## triclinic Bi4O7 (P-1, No. 2), (001)-plane biaxial strain: +2%, cell clamped out of plane
DFT-PBEsol results
lowest zone-centre optic mode frequency (negative when imaginary): 37.54 cm^-1

## tetragonal HfY2Mg3 (P4/mmm, No. 123)
MACE-MPA-0 (machine-learned potential) results
cell volume per atom: 25.3 Å³ per atom

## rhombohedral BiYSc6O12 (R-3, No. 148)
DFT-HSE06 results
calculated min. direct gap: 4.084 eV

## rhombohedral Ba3Sb2O8 (R-3m, No. 166)
DSH+SOC results
calculated min. direct gap: 6.362 eV

## rhombohedral InAl4P3Bi2 (R3m, No. 160)
SCAN0 results
calculated min. direct gap: 1.147 eV

## orthorhombic GaCu5 (Cmmm, No. 65)
DFT-HSE06 results
cell volume per atom: 12.4 Å³ per atom

## monoclinic SnMgP2O8 (C2/m, No. 12)
DFT-PBEsol results
ΔHf: -2.29 eV/atom

## tetragonal ZrCuGe (I4/mmm, No. 139)
DFT-HSE06 results
cell volume per atom: 16.4 Å³ per atom

## Cd5SnS4Se2 (P-3m1)
DFT-PBEsol results
c44: 36.39 GPa
Poisson's ratio (Hill): 0.310
polycrystalline longitudinal sound velocity: 4.333 km/s
transverse wave speed cT in a polycrystalline solid: 2.272 km/s
θD^el: 273.5 K

## monoclinic AuPS2 (Pm, No. 6)
RPA@r2SCAN results
ΔHf: -0.18 eV/atom

## fcc Al, strained +2.25% in shear between [001] and [110]
DFT-PBEsol results
average DOS within approximately ±0.2 eV of the Fermi level: 0.386 states/eV per atom
mean magnitude of the group velocity on the Fermi surface: 14.78 10⁵ m/s
direction-averaged ωp: 12.38 eV
⟨ρλ⟩ (orientational average): 5.141 10⁻¹⁶ Ω m²
elastic strain energy: 1.185 meV per atom
shear stress: 1.111 GPa
experimental value: unstrained Al (Fm-3m): plasma energy 14.98 eV, product of resistivity and mean free path 7.6 10⁻¹⁶ Ω m² (single crystal, by Fuchs' model, residual resistivity against thickness)

## rhombohedral Cd4ZnS2Te3 (R3m, No. 160)
DFT-HSE06 results
remark: without LO-TO splitting
top zone-centre optical mode: 306 cm^-1

## BaSrAlGe (Amm2)
DFT-PBEsol results
Poisson's ratio (Hill): 0.233
polycrystalline longitudinal sound velocity: 3.674 km/s
transverse wave speed cT in a polycrystalline solid: 2.169 km/s
θD^el: 225.0 K

## hexagonal BeKAs (P-6m2, No. 187)
DFT-PBEsol results
compression modulus: 42 GPa

## tetragonal ZnFeY2C (P4/mmm, No. 123), uniaxially strained by +3.6% along [110]
PET-OMat-S (machine-learned potential) results
lowest zone-centre optic mode frequency (negative when imaginary): 34.36 cm^-1

## tetragonal SrLiSb (P4/nmm, No. 129)
DFT-r2SCAN results
ΔHf: -1.13 eV/atom

## orthorhombic MgBaSe2 (Cmcm, No. 63), constrained to the BaMgS2 lattice
DFT-r2SCAN results
remark: without LO-TO splitting
top zone-centre optical mode: 372 cm^-1

## tetragonal GaAu2Y3 (P4/mmm, No. 123)
DFT-r2SCAN results
average DOS within approximately ±0.2 eV of the Fermi level: 0.523 states/eV per atom

## Zr3Nb3C4 (C2)
DFT-PBEsol results
cell volume per atom: 13.8 Å³ per atom

## rhombohedral Au6TeO6 (R-3, No. 148)
MACE-MPA-0 (machine-learned potential) results
remark: without LO-TO splitting
top zone-centre optical mode: 454 cm^-1

## orthorhombic NiRuMoW (Pmmm, No. 47)
DFT-r2SCAN results
cell length a: 3.798 angstrom
lattice parameter b: 3.805 angstrom
length of lattice vector c: 3.820 angstrom
density: 13.22 g/cm³
mean nearest-neighbour (NN) spacing: 2.688 angstrom

## W3Co (Pm-3n)
DFT-PBEsol results
net spin moment: 0.28 μB/atom

## TiTaWPt (F-43m)
DFT-HSE06 results
average DOS within approximately ±0.2 eV of the Fermi level: 0.721 states/eV per atom
mean magnitude of the group velocity on the Fermi surface: 4.094 10⁵ m/s
GH: 100.6 GPa
Young's modulus (Voigt–Reuss–Hill average): 264.8 GPa
c11: 364.2 GPa
c12: 178.2 GPa

## orthorhombic Ni2HfMg (Cmmm, No. 65)
DFT-PBEsol results
average DOS within approximately ±0.4 eV of the Fermi level: 0.630 states/eV per atom
Γ-point frequency of the computational cell's topmost phonon branch: 282.7 cm^-1

## triclinic Ga2ZnSeSTe2 (P1, No. 1), (100)-plane biaxial strain: -1%
DFT-r2SCAN results
cell volume per atom: 26.3 Å³ per atom

## LaGaAl (P-6m2)
DFT-PBEsol results
⟨ρλ⟩ (orientational average): 17.79 10⁻¹⁶ Ω m²
in-plane ρλ product: 15.76 10⁻¹⁶ Ω m²
ρ0λ along c: 23.98 10⁻¹⁶ Ω m²
Poisson's ratio (Hill): 0.201
polycrystalline longitudinal sound velocity: 5.002 km/s
transverse wave speed cT in a polycrystalline solid: 3.062 km/s

## wurtzite ZnS (P6_3mc, No. 186), strained +4.5% in shear between [1-100] and [0001]
HISS results
lowest zone-centre optic mode frequency (negative when imaginary): 75.85 cm^-1

## cubic RuMoVTa (F-43m, No. 216)
DFT-PBEsol results
direction-averaged ωp: 3.553 eV
⟨ρλ⟩ (orientational average): 18.12 10⁻¹⁶ Ω m²
Poisson's ratio (Hill): 0.302
polycrystalline longitudinal sound velocity: 5.886 km/s
transverse wave speed cT in a polycrystalline solid: 3.134 km/s
θD^el: 425.4 K

## orthorhombic Rh2SrB2 (Fddd, No. 70)
DFT-r2SCAN results
electron-phonon coupling strength λ: 0.203
electronic mean free path ℓ at 300 K: 11.68 nm

## rhombohedral Ca2RbO6I (R-3, No. 148)
DFT-r2SCAN results
mean clamped-ion dielectric constant: 2.998
mean long-wavelength refractive index: 1.731
birefringence n∥ − n⊥ relative to the optic axis: 0.041

## GaAlN2 (P4/mmm), +1% biaxial strain in the (100) plane
DFT-PBEsol results
elastic strain energy: 2.990 meV per atom
average in-plane stress (tensile positive): 5.846 GPa

## MAX-phase GaTa2C, (0001)-plane biaxial strain: +2.4%, cell clamped out of plane
DFT-HSE06 results
calculated band gap Eg: 0.00 eV